DFT results

rev-vdW-DF2 run on CdZn2As2 in No. 166 finished: volume = 21 Å³/atom
r2SCAN run on Fe2NiSi in No. 44 finished: volume = 11 Å³/atom
LDA run on GeSiCSn in No. 9, at 2.5 GPa finished: volume = 17 Å³/atom
MACE-MPA-0 (machine-learned potential) run on InMnP in No. 129 finished: volume = 16 Å³/atom
r2SCAN run on MgHgSiGeAs4 in No. 82 finished: volume = 24 Å³/atom
r2SCAN run on YRhIn2 in No. 63 finished: volume = 22 Å³/atom
PBEsol run on Ba2AgAuSb2 in P-6m2 finished: volume = 30 Å³/atom
r2SCAN run on LaLiSTe in No. 166, (10-10) biaxial strain, ε = +0.75% finished: volume = 28 Å³/atom
r2SCAN run on Hg2Zn3S2Te3 in No. 160 finished: volume = 27 Å³/atom
HSE06 run on cubic TiS2 in Fd-3m finished: volume = 20 Å³/atom [experiment: TiS2 (C2/m): volume = 39.12 Å³/atom (diffraction)]
r2SCAN run on SrPbCl4 in R-3m, 2 + 2 superlattice finished: volume = 29 Å³/atom
r2SCAN run on Ta4NbW in C2/m, +0.8% biaxial strain in the (010) plane finished: volume = 18 Å³/atom
PBEsol run on LaCoAl5 in No. 123, at 1.5 GPa finished: volume = 18 Å³/atom
HSE06 run on Cu2InGaSe4 in No. 121 finished: volume = 23 Å³/atom
AM05 run on RhPdAs in No. 216 finished: volume = 16 Å³/atom
PBEsol run on chalcopyrite CuAlS2 in I-42d finished: volume = 18 Å³/atom [experiment: volume = 18.57 Å³/atom (diffraction)]
PBEsol+D3(BJ) run on AlB2P2Sb in P3m1 finished: volume = 16 Å³/atom
r2SCAN run on V3P in No. 223 finished: volume = 12 Å³/atom
EAM (force field) run on AgPtPd2 in P4/mmm finished: volume = 15 Å³/atom
vdW-DF2 run on LiCuS in P63/mmc finished: volume = 17 Å³/atom
MS2 run on YOsGe3 in I4mm finished: volume = 19 Å³/atom
PET-OMat-S (machine-learned potential) run on In2Al2SbAs3 in P-4m2 finished: volume = 28 Å³/atom
r2SCAN+SOC run on MoAgCu2 in No. 25 finished: volume = 14 Å³/atom
LDA run on CdP2 in No. 98 finished: volume = 21 Å³/atom [experiment: CdP2 (Pna21): volume = 23.07 Å³/atom (diffraction)]
r2SCAN+rVV10 run on Ca4AlGa3O10 in No. 42 finished: volume = 12 Å³/atom
HSE06 run on CsNaPH in No. 156 finished: volume = 28 Å³/atom
PBE0 run on MgCdHg2Se4 in No. 121 finished: volume = 28 Å³/atom
PET-MAD-S 1.6 (machine-learned potential) run on Mg3ZnO4 in No. 123, -1.5% uniaxial deformation along [100] finished: volume = 9 Å³/atom
MACE-MPA-0 (machine-learned potential) run on BaSrTe2 in No. 160 finished: volume = 41 Å³/atom
OFR2 run on Mo2W5 in No. 166 finished: volume = 16 Å³/atom
rMS-RPBEl run on Ag2CdSiSe4 in No. 121, -1% uniaxial deformation along [001] finished: volume = 26 Å³/atom
LDA run on beta-MoNi4 finished: volume = 11 Å³/atom [experiment: volume = 11.66 Å³/atom (diffraction)]